| Crystal | Space group | Theory | Remark | Atomic volume [Å³ per atom] | expt. |
|---|---|---|---|---|---|
| hexagonal Ni2SSe | P-6m2 | PBEsol | - | 14 | - |
| SrCaTi2O6 | I-42m | rigid-ion Morse (force field) | - | 12 | - |
| monoclinic Pt4GeSi3 | Pm | PET-OMat-S (machine-learned potential) | - | 16 | - |
| rhombohedral In2AlGaO6 | R3 | MACE-MPA-0 (machine-learned potential) | - | 11 | - |
| Pb2SnSe2Te | I4mm | PBEsol | - | 30 | - |
| tetragonal PtPdSi | I-4m2 | MACE-MPA-0 (machine-learned potential) | doubtful | 16 | - |
| tetragonal TiWRu2 | P4/mmm | PBE | - | 15 | - |
| monoclinic Bi2InSbTe6 | Pm | PBE+D3(BJ) | - | 32 | - |
| zinc-blende InAs | F-43m | PBE+D3(BJ) | - | 28 | volume 27.79 Å³/atom (diffraction) |
| trigonal CsKGeF6 | P3m1 | LDA | doubtful: it relaxed to a cell whose proportions differ from the given one's by over 8% | 15 | - |
| MgAl2S4 | Fd-3m | PBEsol | - | 19 | MgAl2S4 (Pnma): volume 19.10 Å³/atom (diffraction) |
| TiSiN2O | Cc | PBEsol | - | 14 | - |
| β-PbO | Pbcm | PBE+D3(BJ) | - | 20 | volume 19.22 Å³/atom (diffraction) |
| hexagonal Ti3Pb | P63/mmc | SevenNet-0 (machine-learned potential) | - | 19 | - |
| orthorhombic SnGe2Si21 | Cmm2 | PBE | - | 22 | - |
| trigonal In2GaAl3N6 | P31m | PBE | - | 13 | - |
| monoclinic TiV2TaO8 | Pm | r2SCAN | - | 11 | - |
| monoclinic Hf2TiS6 | C2/m | PBE+D3(BJ) | - | 20 | - |
| orthorhombic GaAl4P5 | Imm2 | PBE | - | 21 | - |
| monoclinic Ge3Si3N8 | Pm | r2SCAN | - | 11 | - |
| orthorhombic Li2Pd3Pt9Cd2 | Fmm2 | PBEsol | - | 15 | - |
| Pd3B | Pnma | PET-MAD-S 1.6 (machine-learned potential) | - | 13 | volume 12.49 Å³/atom (diffraction) |
| Cd2SeS | R3m | PBE | - | 28 | - |
| B2 HfRu | - | PBE | - | 17 | volume 16.77 Å³/atom (diffraction) |
| cubic Ca3AsSb | Pm-3m | MACE-MPA-0 (machine-learned potential) | - | 33 | - |
| L12 FeNi3 | Pm-3m | r2SCAN | - | 11 | volume 11.14 Å³/atom (diffraction) |
| monoclinic Sc3In2N5 | C2/m | PET-OMAD-S (machine-learned potential) | - | 12 | - |
| tetragonal CdP2 | I4122 | r2SCAN | - | 22 | CdP2 (Pna21): volume 23.07 Å³/atom (diffraction) |
| tetragonal Ba2SbTaO6 | P4/mmm | MACE-MPA-0 (machine-learned potential) | - | 16 | - |
| trigonal RhAsI | P3m1 | PBE+D3(BJ) | - | 22 | - |
| Al2GeSiO7 | Cm | MACE-MPA-0+D3(BJ) (machine-learned potential) | - | 11 | - |
| cubic Pt3Au | Pm-3m | MACE-MPA-0 (machine-learned potential) | - | 16 | - |